Computed values

compound	symmetry	system	method	remark	calculated Eg [eV]	experiment
VWAuPt	Pmmm	-	HSE12s	-	0.00	-
ZnGa₄P₄S	R3m	under biaxial strain of +1.5% in the (112̄0) plane	r²SCAN	-	1.70	-
BaYSe₂F	P4/mmm	under biaxial strain of -1% in the (001) plane	HISS	-	2.71	-
MgSnBr₆	R3̄	under biaxial strain of +3% in the (0001) plane	evGW@r2SCAN	-	3.47	-
HfMnPt₂	I4/mmm	-	HSE12s	-	0.00	-
HfWNb₂C₄	Pmmm	-	HSE06	-	0.00	-
HfVGe	P4/nmm	-	vdW-DF2	-	0.00	-
K₂TeO₃	Cc	-	HSE06	-	4.46	-
Ti₃WRu₄	Pmmm	-	HSE06	-	0.00	-
Sc2ZnGeO6	R3	+5.4% shear strain between [11-20] and [1-100]	vdW-DF3-opt1	-	3.40	-
Rb2RuO2Cl4	I4/mmm	-	GW (G0W0 from r2SCAN)	-	4.27	-
ZnIn₄P₄S	R3m	-	sX-LDA	-	0.88	-
BaHgS₂	R3̄m	-	GGA-PBEsol	-	2.27	-
berndtite (SnS₂)	P3̄m1	under biaxial strain of -3% in the (0001) plane	LDA	-	1.14	SnS2 (P-3m1): band gap = 2.2 eV (n-type)
Mo₂IrNi	Cmmm	-	GGA-PBEsol	-	0.00	-
NiSi₂	Fm3̄m	+2% uniaxial strain parallel to [110]	BEEF-vdW	-	0.00	-
Li₃VO₄	C2/m	fixed Li₃TaO₄ cell	r²SCAN	-	1.51	unstrained Li3VO4 (Pmn21): optical gap = 3.87 eV (single crystal, UV-visible transmission edge)
Ti2PdSi2	Immm	-	HSE03	-	0.00	-
Ge₆SiC	R3m	-	HSE06	-	0.00	-
LaLu₃S₄TeSe	P1	-	HSE06	-	2.64	-
Sn₅S₂Se₂Te	R3m	-	TM	-	0.25	-
Re₂MoS₅Te	P3m1	-	HISS	-	0.00	-
In4PAsSb2	Pmm2	at 6 GPa	r2SCANh	-	0.97	-
Na₃Bi₂SbTe₆	C2/m	-	TASK	-	1.67	-
ordered In₀.₄Ga₀.₆As	I4̄m2	-	r2SCANh	-	0.93	In0.4Ga0.6As (alloy, F-43m): band gap = 0.9 eV (polycrystal, direct, n-type, extrapolated to 0 K, optical absorption)
LuNbN2	P63/mmc	-	rev-vdW-DF2	doubtful: the gap is so narrow that the bands may be crossed or inverted	0.10	-
KNaAg₂C₄N₄	P2/m	at p = 4 GPa	PBE0	-	4.65	-
NaY₂AgSe₄	P2/m	-	TASK	-	2.62	-
Cu2AgVTe4	P-42m	-	M06	-	1.90	-
InGaAlBAs4	I-4	-	PBE0	-	2.25	-
BaV₂F₆	P3̄1m	-	r²SCAN	not the ground state	1.50	-
Sb₂S₂Se	R3̄m	-	HSE06+D3	-	1.02	Sb2S2Se (alloy, Pnma): band gap = 1.42 eV (film, optical transmission)